First-principles data

Rb₄PtPdC₄ in P3̄m1, biaxially strained by -3% in the (0001) plane
functional: DFT-PBEsol
mean atomic volume: 24 Å^3/atom

LiCo₂S₂O₂ in Cm, biaxially strained by +0.8% in the (001) plane
functional: DFT-PBEsol
mean atomic volume: 12 Å^3/atom

HfTa₂NbN₄ in P6̄m2, biaxially strained by +1.2% in the (0001) plane
functional: DFT-PBEsol
mean atomic volume: 11 Å^3/atom

Sr₂ZrTiO₆ in P4/mmm
functional: r2SCAN+rVV10
mean atomic volume: 13 Å^3/atom

NiTlSbO₄ in R3̄
functional: PBE+U
mean atomic volume: 17 Å^3/atom

AgZn in R-3m
functional: MACE-MPA-0 (machine-learned potential)
mean atomic volume: 16 Å^3/atom
experiment: AgZn (Pm-3m): volume = 15.72 Å³/atom (diffraction)

RuMnGa₂ in P4/mmm, pressure: 6 GPa
functional: DFT (LDA)
mean atomic volume: 12 Å^3/atom

TiS2 in P-3m1, +3% biaxial strain in the (0001) plane
functional: GFN1-xTB (tight binding)
remark: doubtful: it relaxed to a cell whose proportions differ from the given one's by over 8%
mean atomic volume: 18 Å^3/atom
experiment: unstrained TiS2 (P-3m1): volume = 18.96 Å³/atom (diffraction)

CdHgAsBr in R3m
functional: PET-MAD-S 1.6 (machine-learned potential)
mean atomic volume: 32 Å^3/atom

hexagonal molybdenum monophosphide, biaxially strained by -0.8% in the (0001) plane
functional: DFT (LDA)
mean atomic volume: 14 Å^3/atom
experiment: unstrained MoP (P-6m2): volume = 14.35 Å³/atom (diffraction)

MgHg3ZnTe5 in Imm2, -0.75% biaxial strain in the (100) plane
functional: DFT-PBEsol
mean atomic volume: 33 Å^3/atom

Pb₂Pd in I4/mmm
functional: PBE+D3(BJ)
mean atomic volume: 24 Å^3/atom
experiment: Pb2Pd (I4/mcm): volume = 22.95 Å³/atom (diffraction)

RbBa₄Sb₃O in I4/mcm, biaxially strained by -2% in the (001) plane
functional: SevenNet-0 (machine-learned potential)
mean atomic volume: 37 Å^3/atom

Lu₃Mn₂Si₃ in Cmcm
functional: DFT-PBE
mean atomic volume: 18 Å^3/atom

KLaRuO4 in I4mm, +3% biaxial strain in the (001) plane
functional: DFT-PBEsol
mean atomic volume: 14 Å^3/atom

NbN (niobium mononitride) in Fm3̄m, pressure: 3 GPa
functional: DFT-PBE
mean atomic volume: 11 Å^3/atom
experiment: NbN (Fm-3m) at ambient pressure: volume = 10.52 Å³/atom (diffraction)

CSi₃ in Pmma
functional: DFT (r2SCAN)
mean atomic volume: 15 Å^3/atom

B11 TiCu, pressure: 8 GPa
functional: DFT-PBE
mean atomic volume: 14 Å^3/atom
experiment: TiCu (P4/nmm) at ambient pressure: volume = 14.22 Å³/atom (diffraction)

FePdAgIn in F4̄3m, pressure: 4 GPa
functional: PET-OMat-S (machine-learned potential)
mean atomic volume: 16 Å^3/atom

Pb2OSe in P-4m2
functional: rev-vdW-DF2
mean atomic volume: 24 Å^3/atom

LiBS₂ (lithium metathioborate) in P3m1
functional: PBE+D3(BJ)
mean atomic volume: 15 Å^3/atom

In₂Ga₃AlAs₆ in P3m1
functional: DFT-PBE
mean atomic volume: 26 Å^3/atom

VNbO₄ in P2₁, ↑↓↑↓ spin stacking of (001) planes
functional: DFT-PBE
mean atomic volume: 11 Å^3/atom

MnFeCr₄S₈ in F4̄3m, -1% axial strain in the [110] direction
functional: SevenNet-0 (machine-learned potential)
remark: not the ground state
mean atomic volume: 18 Å^3/atom